Computed values

formula & symmetry & system & measured & functional & remark & result \\
\hline
InGa₂AlO₆ & R3 & (0001) plane strained biaxially by -1.5% & - & PBE0@PBE & - & computed VBM–CBM gap 4.9 eV \\
TaNb₄N₅ & R3̄m & at 4 GPa & - & DFT-PBEsol & - & a 3.086 angstrom; c lattice constant 37.74 angstrom; density 9.963 g cm⁻³; average nearest-neighbor distance 2.174 angstrom; smallest first-neighbour distance of tantalum 2.162 angstrom; maximum distance from Ta to its first-shell neighbors 2.162 angstrom \\
HfZr₂TiN₄ & Imm2 & - & - & PET-MAD-S 1.6 (machine-learned potential) & - & incompressibility 236 GPa \\
NaLiIn2Te2 & P-3m1 & on the lattice of NaLiAu2Te2 & - & DFT (LDA) & - & computed VBM–CBM gap 0.0 eV \\
TlKMnF4 & I4mm & - & - & CHGNet 0.3.0+D3(BJ) (machine-learned potential) & - & elastic stiffness c44 6.39 GPa; Hill-averaged Poisson ratio 0.360; polycrystalline longitudinal sound velocity 3.446 km s⁻¹; polycrystalline shear wave velocity 1.613 km s⁻¹; elastic-constant Debye temperature T_D 209.3 K \\
MnPt₂CoB₂ & Cm & - & - & DFT-PBEsol & doubtful & largest single-site spin moment (m_max) 2.844 μ_B \\
SnWO5 & Amm2 & - & - & DFT-r2SCAN & - & computed VBM–CBM gap 0.2 eV \\
HfSi & Cmmm & - & - & DFT-PBE & without LO-TO splitting & highest phonon wavenumber at q = 0 (without LO–TO splitting) 310 cm-1 \\
MoO₃ & - & 2D sheet, +1.5% equibiaxial in-plane strain & - & PBE0@PBE & - & EA 5.9 eV \\
NaCl-type CeS & - & fixed LaS cell & - & WC & doubtful & DOS near E_F (about ±0.2 eV) 3.135 states/eV per atom; spin polarization around the Fermi energy 66.83 % \\
Ga₃AlAs₄ & P4̄m2 & (001) plane strained biaxially by +2% & - & r2SCAN+D3(BJ) & - & elastic strain energy 6.731 meV per atom; mean in-plane stress σ_∥ (positive = tensile) 2.337 GPa \\
In2GaSb2As & Imm2 & - & - & DFT-PBEsol & - & density 5.627 g cm⁻³; average nearest-neighbor distance 2.665 angstrom; a 4.403 angstrom; cell length b 4.424 angstrom; c lattice constant 18.72 angstrom; mean distance d_avg of the 4 nearest atoms from the Sb site 2.754 angstrom \\
VF2 & P42/mnm & +0.5% biaxial strain in the (001) plane & - & MACE-MPA-0 (machine-learned potential) & without LO-TO splitting & highest phonon wavenumber at q = 0 (without LO–TO splitting) 420 cm-1 \\
MgCd2ZnTe4 & Cm & - & - & DFT (LDA) & - & harmonic mean of the directional hole effective masses 0.214 m_0 \\
Y₃ScO₆ & P3m1 & - & - & DFT-PBE & - & cell volume per atom 13 Å^3/atom \\
one-dimensional long-period superstructure PdCu₃ & P4/mmm & at 3 GPa & - & vdW-DF-C09 & - & DOS near E_F (about ±0.4 eV) 0.282 states/eV per atom \\
Sn₃Zn₂CdS₃Se₃ & P31m & - & - & DFT-PBEsol & doubtful & harmonic mean of the directional hole effective masses 0.554 m_0 \\
MnCo3 & P4/mmm & - & - & PET-OMat-S (machine-learned potential) & - & Voigt–Reuss–Hill shear modulus 74.17 GPa; modulus of elasticity (Hill average) 190.7 GPa; elastic stiffness c11 194.6 GPa; elastic stiffness c12 128.5 GPa; elastic stiffness c13 125.0 GPa; elastic stiffness c33 189.6 GPa \\
LiNbO3-type ZnGeO₃ & - & - & - & DFT-PBE & doubtful: it includes the strain energy of another functional's geometry & ΔH_f -1.4 eV per atom \\
SnSi₄C₅ & Cm & - & - & DFT-PBEsol & - & smallest first-neighbour distance of carbon 1.856 angstrom; maximum distance from C to its first-shell neighbors 2.153 angstrom \\
NiCu₂Zn & P4/mmm & uniaxial [001] strain of +3%, laterally clamped & - & DFT-PBE & - & lowest zone-centre optic mode frequency (negative when imaginary) 145.6 cm-1 \\
TaNbVN₃ & P3m1 & uniaxial [11̄00] strain of +2%, laterally clamped & - & PET-OMAD-S (machine-learned potential) & - & elastic strain energy 6.783 meV per atom; uniaxial stress (tension positive) 10.62 GPa \\
Si₃P₄ & P6₃/m & - & - & DFT-PBE & - & relative energy vs. the I4̄3d polymorph 32.42 meV per atom \\
CuAu-ordered AlInAs₂ & P4̄m2 & ε_[110] = +0.8%, uniaxial & - & DFT-PBEsol & - & lowest zone-centre optic mode frequency (negative when imaginary) 68.17 cm-1 \\
LiCaIn₂ & F4̄3m & - & - & RPBE & - & ΔH_f -0.3 eV per atom \\
NaLiTa2O6 & Fm-3m & at 2.5 GPa & - & DFT-PBE & - & computed VBM–CBM gap 2.5 eV \\
SnGe & R3̄m & - & - & DFT-PBE & - & cell volume per atom 30 Å^3/atom \\
GaAl₅As₆ & Pm & fixed GaAl₅P₆ cell & - & PBE0@PBE & - & computed VBM–CBM gap 2.5 eV \\
Cd₆SeTe₅ & Cm & - & - & DFT-PBEsol & without LO-TO splitting & highest phonon wavenumber at q = 0 (without LO–TO splitting) 173 cm-1 \\
cubic BaTiO₃ & - & ε_[001] = +1.5%, uniaxial & unstrained BaTiO3 (Pm-3m): band gap = 3.41 eV (thermal gap from high-temperature equilibrium conductivity (above 600 C), conductivity minimum vs PO2) & DFT-r2SCAN & - & computed VBM–CBM gap 2.3 eV \\
zinc-blende InP & - & ε_[110] = -2.25%, uniaxial & unstrained InP (F-43m): volume = 25.27 Å³/atom (diffraction) & GFN1-xTB (tight binding) & - & cell volume per atom 26 Å^3/atom \\
BeZn₅S₅Te & P3m1 & - & - & DFT-PBE & - & harmonic mean of the directional hole effective masses 0.378 m_0 \\